Compound, Symmetry, System, Theory, Computed E_g [eV], experiment
Ni3Sc2Y, P4/mmm, using the YSc2Pd3 cell parameters, r2SCAN, 0.00, -
AuBaSiZn2, I4mm, -, HSE06, 0.00, -
K2ZnO2, I4/mmm, -, DD-r2SCANH, 5.15, -
MgS4Zn3, Pm, -, DSH, 4.34, "Zn0.75Mg0.25S (alloy, P63mc): band gap 3.95 eV (film, 300 K, optical transmission)"